{"compound": "β-Si3N4", "space_group": "P63/m", "system": "at 3 GPa", "experiment": "Si3N4 (beta, P63/m) at ambient pressure: highest zone-centre phonon = 1045 cm⁻¹ (ceramic, 300 K, micro-Raman)", "method": "PBEsol", "remark": "without LO-TO splitting", "top zone-centre optical mode [cm-1]": 1055}
{"compound": "Ag2MnZrSe4", "space_group": "Fmm2", "method": "HISS", "calculated bandgap [eV]": 2.79}
{"compound": "MgB2GeO6", "space_group": "R-3", "method": "MACE-MPA-0 (machine-learned potential)", "G_VRH [GPa]": 101.4, "Young's modulus (Voigt–Reuss–Hill average) [GPa]": 250.9, "elastic modulus C11 [GPa]": 387.3, "elastic modulus C12 [GPa]": 103.7, "elastic modulus C13 [GPa]": 62.94, "elastic modulus C33 [GPa]": 244.4}
{"compound": "ordered AlAs0.25Sb0.75", "space_group": "P3m1", "method": "HSE06", "calculated direct band gap [eV]": 0.922}
{"compound": "Rb2CdF2I2", "space_group": "I4/mmm", "method": "SevenNet-0 (machine-learned potential)", "mean atomic volume [Å^3/atom]": 31.1}
{"compound": "Mn4Pt4BiSb3", "space_group": "P-43m", "method": "TM", "net spin moment [μ_B/atom]": 1.35}
{"compound": "Rb4KH5", "space_group": "R-3m", "method": "r2SCAN", "softest optical mode frequency at q = 0 (negative if unstable) [cm-1]": 34.08, "orientationally averaged electronic relative permittivity ε_r,∞": 2.632, "static refractive index n(0) averaged over directions": 1.622, "optical anisotropy Δn (n_e − n_o)": 0.001}
{"compound": "ordered Al0.5In0.5P0.25As0.25Sb0.5", "space_group": "Fmm2", "method": "LDA", "formation energy from the elements [eV/atom]": -0.19}
{"compound": "Ag2CdSiTe4", "space_group": "I-42m", "method": "r2SCAN", "lattice parameter along the a axis [Å]": 6.307, "c [Å]": 12.70, "mass density [g/cm3]": 5.698, "mean NN distance [Å]": 2.642}
{"compound": "WRh2Cu", "space_group": "I4/mmm", "method": "BEEF-vdW", "calculated bandgap [eV]": 0.00}
{"compound": "CoBi2O6", "space_group": "P-31m", "system": "+1.6% [0001] uniaxial strain", "method": "r2SCAN", "total energy per atom referenced to zero strain [meV/atom]": 1.036}
{"compound": "Y4SbS3", "space_group": "I4/mmm", "method": "r2SCAN+SOC", "remark": "doubtful: the average over energy may be far from the value at the Fermi level itself, and can even change the other way", "mean density of states in a window of roughly ±0.2 eV centred on E_F [states/eV per atom]": 0.428}